Compound	Space group	Method	Result	observed
C19H15NO3S	P-1	r2SCAN+rVV10 shifted to the HSE06 gap	refractive index at 589 nm (at 29° from a) 1.62; refractive index at 589 nm (at 26° from c) 2.30; refractive index at 589 nm (at 25° from b) 2.46	-
AgInSeTe	#9	r2SCAN+rVV10 shifted to the HSE06 gap	refractive index at 589 nm (at 53° from c) 3.22; refractive index at 589 nm (at 18° from a) 3.27; refractive index at 589 nm (along b) 3.27	-
BiHoRb2S4	#10	r2SCAN+rVV10 shifted to the HSE06 gap	refractive index at 589 nm (nearly perpendicular to the ab plane) 2.44; refractive index at 589 nm (along b) 2.67; refractive index at 589 nm (at 4° from a) 2.68	-
Cs2Pr2ZrSe6	C2/m	r2SCAN+rVV10 shifted to the HSE06 gap	refractive index at 589 nm (perpendicular to the ab plane) 2.40; refractive index at 589 nm (along a) 2.70; refractive index at 589 nm (along b) 2.72	-
α-potassium hydrogen fluoride	#140	r2SCAN shifted to the HSE06 gap	refractive index at 589 nm (across c) 1.38; refractive index at 589 nm (along c) 1.36	refractive index = 1.354 (single crystal, at 589 nm, in the basal plane), refractive index = 1.342 (single crystal, at 589 nm, along c)
KRbS4W	#11	r2SCAN+rVV10 shifted to the HSE06 gap	refractive index at 589 nm (at 35° from c) 2.35; refractive index at 589 nm (at 14° from a) 2.41; refractive index at 589 nm (along b) 2.44	-
NaTlNpS3	P21/m	r2SCAN+rVV10 shifted to the HSE06 gap	refractive index at 589 nm (at 21° from c) 2.76; refractive index at 589 nm (at 25° from a) 2.89; refractive index at 589 nm (along b) 3.00	-
HfTiO4 (hafnium titanate)	#2	r2SCAN shifted to the HSE06 gap	refractive index at 589 nm (at 15° from c) 2.19; refractive index at 589 nm (at 17° from b) 2.24; refractive index at 589 nm (at 20° from a) 2.32	-
C10H6F4O4	#14	r2SCAN+rVV10 shifted to the HSE06 gap	refractive index at 589 nm (along b) 1.67; refractive index at 589 nm (at 11° from c) 1.70; refractive index at 589 nm (at 28° from a) 1.82	-
Br3Pd	#15	r2SCAN+rVV10 shifted to the HSE06 gap	refractive index at 589 nm (at 23° from c) 2.90; refractive index at 589 nm (along b) 3.52; refractive index at 589 nm (at 34° from a) 3.75	-
Br2Cl4Rb2Ru	#139	r2SCAN+rVV10 shifted to the HSE06 gap	refractive index at 589 nm (across c) 1.93; refractive index at 589 nm (along c) 1.84	-
Ag5AlCl8	I-4m2	r2SCAN+rVV10 shifted to the HSE06 gap	refractive index at 589 nm (across c) 1.82; refractive index at 589 nm (along c) 1.83	-
Br3GaRb	#14	r2SCAN+rVV10 shifted to the HSE06 gap	refractive index at 589 nm (at 22° from a) 1.84; refractive index at 589 nm (along b) 1.84; refractive index at 589 nm (at 11° from c) 1.85	-
F4KOOs	#12	r2SCAN shifted to the HSE06 gap	refractive index at 589 nm (perpendicular to the bc plane) 1.65; refractive index at 589 nm (along c) 1.70; refractive index at 589 nm (along b) 4.14	-
Er2Na3TbTe6	#12	r2SCAN+rVV10 shifted to the HSE06 gap	refractive index at 589 nm (perpendicular to the ab plane) 2.72; refractive index at 589 nm (along b) 3.02; refractive index at 589 nm (along a) 3.02	-
Bi2CoHf2Rh	#6	r2SCAN shifted to the HSE06 gap	refractive index at 589 nm (at 18° from a) 5.34; refractive index at 589 nm (along b) 5.35; refractive index at 589 nm (at 28° from c) 5.41	-
rhombohedral BFO	-	r2SCAN+U shifted to the HSE06 gap	refractive index at 589 nm (across c) 2.64; refractive index at 589 nm (along c) 2.53	BiFeO3 (R3c): refractive index = 2.6 (film, at 635 nm, transmission); BiFeO3 (rhombohedral 3m perovskite, R3c): refractive index = 2.836 (film, 47 nm, at 800 nm, in the basal plane, spectroscopic ellipsometry)
Ag2AsLiSe4	#82	r2SCAN+rVV10 shifted to the HSE06 gap	refractive index at 589 nm (across c) 3.44; refractive index at 589 nm (along c) 2.99	-
CeCsLiO3	#63	r2SCAN shifted to the HSE06 gap	refractive index at 589 nm (along a) 2.04; refractive index at 589 nm (along b) 1.84; refractive index at 589 nm (along c) 1.96	-
C2KO6Rb3	#164	r2SCAN shifted to the HSE06 gap	refractive index at 589 nm (across c) 1.58; refractive index at 589 nm (along c) 1.47	-
Ag3Na2O6Os	#12	r2SCAN shifted to the HSE06 gap	refractive index at 589 nm (at 12° from c) 1.92; refractive index at 589 nm (along b) 3.08; refractive index at 589 nm (at 30° from a) 3.22	-
CaFe2O24P6Ti2	#146	r2SCAN+U shifted to the HSE06 gap	refractive index at 589 nm (across c) 1.44; refractive index at 589 nm (along c) 1.28	-
Be3N4W	#31	r2SCAN shifted to the HSE06 gap	refractive index at 589 nm (along a) 2.50; refractive index at 589 nm (along b) 2.51; refractive index at 589 nm (along c) 2.58	-
Cu(C2SO4F3)2·4H2O	#2	r2SCAN+rVV10 shifted to the HSE06 gap	refractive index at 589 nm (at 42° from c) 1.45; refractive index at 589 nm (at 50° from c) 1.52; refractive index at 589 nm (at 45° from a) 1.58	-
CuLi6O4	#137	r2SCAN shifted to the HSE06 gap	refractive index at 589 nm (across c) 1.78; refractive index at 589 nm (along c) 1.71	-
C4H6NiS6	P21/c	r2SCAN+rVV10 shifted to the HSE06 gap	refractive index at 589 nm (nearly perpendicular to the bc plane) 2.03; refractive index at 589 nm (along b) 2.50; refractive index at 589 nm (at 5° from c) 3.19	-
K4PoSe	#123	r2SCAN+rVV10 shifted to the HSE06 gap	refractive index at 589 nm (across c) 2.05; refractive index at 589 nm (along c) 2.06	-
Cu2Ta4O11	C2/c	r2SCAN shifted to the HSE06 gap	refractive index at 589 nm (along b) 2.33; refractive index at 589 nm (along a) 2.33; refractive index at 589 nm (perpendicular to the ab plane) 2.49	-
F5LiNaPd	#15	r2SCAN shifted to the HSE06 gap	refractive index at 589 nm (along b) 1.59; refractive index at 589 nm (at 27° from a) 1.61; refractive index at 589 nm (at 51° from c) 2.13	-
BaS4Y2	#62	r2SCAN+rVV10 shifted to the HSE06 gap	refractive index at 589 nm (along a) 2.42; refractive index at 589 nm (along b) 2.47; refractive index at 589 nm (along c) 2.46	-
BaPu2Se4	#63	r2SCAN+rVV10 shifted to the HSE06 gap	refractive index at 589 nm (along a) 3.17; refractive index at 589 nm (along b) 2.87; refractive index at 589 nm (along c) 2.76	-
AcAlBaS4	#11	r2SCAN+rVV10 shifted to the HSE06 gap	refractive index at 589 nm (along b) 2.29; refractive index at 589 nm (at 42° from a) 2.30; refractive index at 589 nm (at 24° from c) 2.34	-